{"compound": "rhombohedral RbAsF6", "space_group": "R-3", "method": "diffusion Monte Carlo on cohesion (with LDA's fixed nodes, against r²SCAN)", "cohesive energy correction ΔE_coh from diffusion quantum Monte Carlo [eV/atom]": 0.05}
{"compound": "monoclinic Co2AsO6", "space_group": "C2/m", "method": "r2SCAN", "ΔHf [eV/atom]": -1.2}
{"compound": "orthorhombic GeNCl", "space_group": "Pca2_1", "method": "DD-RSH-CAM with spin-orbit coupling", "calculated electronic band gap [eV]": 6.6}
{"compound": "rhombohedral Pb2MnHfO6", "space_group": "R3", "method": "r2SCAN", "ΔHf [eV/atom]": -2.2}
{"compound": "orthorhombic Cs2CuBi", "space_group": "Cmcm", "method": "HSE06", "calculated electronic band gap [eV]": 1.4}
{"compound": "TbTiGe", "space_group": "P4/nmm", "method": "PBE", "average volume per atom [Å3/atom]": 21, "expt.": "volume = 20.76 Å³/atom (diffraction)"}
{"compound": "hexagonal ZrNi2Al3", "space_group": "P6/mmm", "method": "PBE", "total magnetic moment per atom [Bohr magnetons per atom]": 0.0}
{"compound": "rhombohedral BiSbTeSe2", "space_group": "R3m", "method": "HSE06", "calculated minimum direct energy gap [eV]": 0.77, "expt.": "BiSbTeSe2 (alloy, R-3m): band gap = 0.16 eV (300 K, onset of infrared transmittance)"}
{"compound": "CsMnCl2F", "space_group": "R3m", "method": "r²SCAN+rVV10", "average volume per atom [Å3/atom]": 25}
{"compound": "PdBe3B", "space_group": "P213", "method": "r2SCAN", "ΔHf [eV/atom]": 0.0}
{"compound": "tetragonal UCuP2", "space_group": "I4/mmm", "method": "PBE", "ΔHf [eV/atom]": -0.7}
{"compound": "triclinic RbNa2NiF6", "space_group": "P-1", "method": "r²SCAN+U", "average volume per atom [Å3/atom]": 13}
{"compound": "orthorhombic K3CdTl5", "space_group": "Cmcm", "method": "r²SCAN+rVV10", "calculated electronic band gap [eV]": 0.0}
{"compound": "hexagonal BaHgO2", "space_group": "P6_3/mmc", "method": "HSEsol", "ΔHf [eV/atom]": -1.7}
{"compound": "tetragonal YbAu2", "space_group": "I4/mmm", "method": "r2SCAN", "highest magnetic moment on any atom [Bohr magnetons]": 0.29, "volume magnetization μ0M [T]": 0.00, "absolute spin polarisation at the Fermi level [%]": 0.0}
{"compound": "cubic Sr3PF3", "space_group": "Pm-3m", "method": "r²SCAN+rVV10", "ΔHf [eV/atom]": -2.8}
{"compound": "monoclinic NaIn5Se5S3", "space_group": "Cm", "method": "r²SCAN+rVV10", "density [g/cm3]": 4.52, "energy relative to competing phases [meV atom⁻¹]": 49, "cohesive energy per atom [eV/atom]": 3.42}
{"compound": "cubic Cs2RaBaBr6", "space_group": "Fm-3m", "method": "G0W0 with spin-orbit coupling", "calculated electronic band gap [eV]": 6.8}
{"compound": "fergusonite-type NdTaO4", "method": "PBE", "average volume per atom [Å3/atom]": 14, "expt.": "volume = 13.06 Å³/atom (diffraction)"}
{"compound": "monoclinic Hf(SeO3)2", "space_group": "P2_1/c", "method": "PBE", "average volume per atom [Å3/atom]": 20}
{"compound": "hexagonal Zr2Be3Si", "space_group": "P-6m2", "method": "r2SCAN", "average volume per atom [Å3/atom]": 14}
{"compound": "orthorhombic RhTaO4", "space_group": "Cmmm", "method": "r2SCAN", "total magnetic moment per atom [Bohr magnetons per atom]": 0.0}
{"compound": "hexagonal Rb2O", "space_group": "P-6", "method": "an optimally tuned hybrid (PBE-based, with a spin-orbit correction)", "calculated Eg^dir − Eg (optimally tuned hybrid) [eV]": 0.03}
{"compound": "BaPr2NiO5", "space_group": "Immm", "method": "r2SCAN", "ΔHf [eV/atom]": -2.9}